DFT results

hexagonal Li₃P in P6₃/mmc was studied in WC, where its hole effective mass (harmonic mean over directions) equals 0.651 m_0.
rocksalt SrS in Fm-3m was studied in HSE06@PBE, where its theoretical minimum direct band gap equals 3.994 eV. In the lab, it shows a smallest direct gap of 4.83 eV (NaCl type, single crystal, 2 K, direct gap at X point).
zircon-type LuVO4 in I41/amd was studied in r2SCAN, where its theoretical band gap Eg equals 3.26 eV. Experimentally, it has a band gap of 3.87 eV (luminescence excitation spectra).
Within LDA, 2H-SiC in P6₃mc (-1.2% uniaxial strain along [0001]) is found to have an average volume per atom of 10.0 Å3/atom. As measured, unstrained SiC (P63mc) has a volume of 10.34 Å³/atom (diffraction).
Within PBEsol, trigonal Mo₂TaC₂N in P-3m1 is found to have an incompressibility of 343 GPa.
Within PBEsol, zinc-blende CdTe in F-43m (+1.5% biaxial strain in the (001) plane) is found to have an incompressibility of 40 GPa. As measured, unstrained CdTe (cubic ZnS type, F-43m) has a bulk modulus of 42 GPa (mean cation polyhedral modulus, equals crystal's by symmetry).
B20 PtAl was studied in PBEsol, where its average volume per atom equals 14.4 Å3/atom.
tetragonal Ta₂Si in I4/mcm (at 4 GPa) was studied in PBEsol, where its average volume per atom equals 15.5 Å3/atom.
trigonal CdMg₂Bi₂ in P-3m1 was studied in PBEsol, where its lowest zone-center optical phonon frequency (negative if imaginary) equals 44.57 1/cm.
Hg2SeS in P-4m2 was studied in WC, where its average volume per atom equals 27.9 Å3/atom.
rocksalt BaSe (+0.75% biaxial strain in the (001) plane) was studied in PET-MAD-S 1.6+D3(BJ) (machine-learned potential), where its average volume per atom equals 36.4 Å3/atom. Measurements on unstrained BaSe (Fm-3m) find a volume of 35.94 Å³/atom (diffraction).
cubic W₃Ni in Pm-3m was studied in PET-OMAD-S (machine-learned potential), where its incompressibility equals 229 GPa.
Ga4P3As in P-4m2 was studied in HSE06@PBE, where its theoretical minimum direct band gap equals 2.204 eV.
Within PBEsol, trigonal AlBPSb in P3m1 (at 3 GPa) is found to have a volume change of -3.045 %.
Within r2SCAN, stishovite (SiO2) in P42/mnm is found to have a hole effective mass (harmonic mean over directions) of 1.237 m_0.
wurtzite AlN in P6₃mc (+2.4% uniaxial strain along [1-100]) was studied in PBEsol, where its average volume per atom equals 10.6 Å3/atom. Experiment gives unstrained AlN (P63mc) a volume of 10.43 Å³/atom (diffraction).
Within PBEsol, tetragonal Ti₂MoRu in P4/mmm is found to have a ρ(300 K) of 9.7 micro-ohm cm.
Within PBEsol, cubic BaBi₃ in Pm-3m is found to have an a-axis length of 5.058 Å, a density of 9.807 g/cm^3 and a mean distance to the closest neighbouring atom of 3.577 Å.
cubic ZnGa₂O₄ in Fd-3m (on the lattice of ZnAl2O4) was studied in HSE06@PBE, where its theoretical band gap Eg equals 5.11 eV.
Within PET-OMAD-S (machine-learned potential), cubic LiPdGa₂ in Fm-3m (on the lattice of LiPdAl2) is found to have a lowest zone-center optical phonon frequency (negative if imaginary) of 151.3 1/cm.
InAl2P2As in P3m1 was studied in PET-OMat-S (machine-learned potential), where its ΔEf equals -0.43 eV per atom.
hexagonal BeZrSi in P6₃/mmc was studied in HSEsol, where its theoretical band gap Eg equals 0.00 eV.
Within PBE, tetragonal LaNiBN in P4/nmm is found to have a density of states within about 0.2 eV of the Fermi energy of 0.451 states/eV per atom.
Within PBEsol, tetragonal YGaN₂ in P-4m2 (at 7.5 GPa) (remark: without LO-TO splitting) is found to have a highest phonon wavenumber at q = 0 (without LO–TO splitting) of 635 1/cm.